Calculated properties

Li2TaNbO6 (space group R-3), +3% biaxial strain parallel to (0001) by SevenNet-l3i5 (machine-learned potential) => atomic volume 11.4 Å^3/atom
FePtNi (space group P3m1), -1.5% biaxial strain in the (0001) plane by EAM (force field) => atomic volume 11.9 Å^3/atom
CuSbOS (space group R3m), under 4 GPa pressure by PBE => atomic volume 16.8 Å^3/atom
HfMoN2 (space group P6_3/mmc), under 4 GPa pressure by PBEsol => atomic volume 10.6 Å^3/atom
MnFePd3Ni3 (space group P-4m2), +2% biaxial strain parallel to (001) by PET-OMat-S (machine-learned potential) => atomic volume 13.3 Å^3/atom
PdCo2 (space group I4/mcm) by MACE-MPA-0 (machine-learned potential) => atomic volume 13.7 Å^3/atom
Sn (space group P4_32_12) by PET-OMAD-S (machine-learned potential) => atomic volume 29.5 Å^3/atom [experiment: Sn (I41/amd): volume = 27.06 Å³/atom (298 K, diffraction)]
high-temperature V3O5, -3% biaxial strain parallel to (001) by CHGNet 0.3.0 (machine-learned potential) => atomic volume 10.6 Å^3/atom [experiment: unstrained V3O5 (C2/c): volume = 10.17 Å³/atom (diffraction)]